Calculated properties

* K2Te3 in #62: DD-RSH-CAM with spin-orbit coupling computed VBM–CBM gap 1.43 eV
* SrNiSn2 in #63: r2SCAN computed VBM–CBM gap 0.00 eV
* RbNa2Nb3O9 in P3c1: DD-r²SCANH with spin-orbit coupling computed VBM–CBM gap 4.55 eV
* K2PtP2 in #63: HSE06 computed VBM–CBM gap 2.02 eV
* Bi2Te3 in #12: HSE06 computed VBM–CBM gap 0.58 eV; vs lab value: Bi2Te3 (trigonal, R-3m): band gap = 0.13 eV
* CuGeI2 in #164: HSE06 computed VBM–CBM gap 0.17 eV
* Lu2ZrO4I2 in I4/mmm: rev-vdW-DF2 computed VBM–CBM gap 2.60 eV
* Na2Ca3AgSb3 in #38: HSE06 computed VBM–CBM gap 1.30 eV
* ZnSe2O5 in Pbcn: HSE06 computed VBM–CBM gap 4.41 eV
* TlI in #63: HSE06 computed VBM–CBM gap 2.65 eV; vs lab value: band gap = 2.8 eV
* ZnB28N28 in #150: HSE06 computed VBM–CBM gap 4.57 eV
* BaHgO2 in #166: G0W0 with spin-orbit coupling computed VBM–CBM gap 4.56 eV
* AuSb6 in #148: r2SCAN computed VBM–CBM gap 0.00 eV
* cubic perovskite BaZrO3: DD-RSH-CAM with spin-orbit coupling computed VBM–CBM gap 5.87 eV; vs lab value: band gap = 4.93 eV (powder, diffuse reflectance)
* Li2MgSnTe4 in #82: r²SCAN+rVV10 computed VBM–CBM gap 1.51 eV
* Li3AgCr2O8 in #12: r2SCAN computed VBM–CBM gap 1.62 eV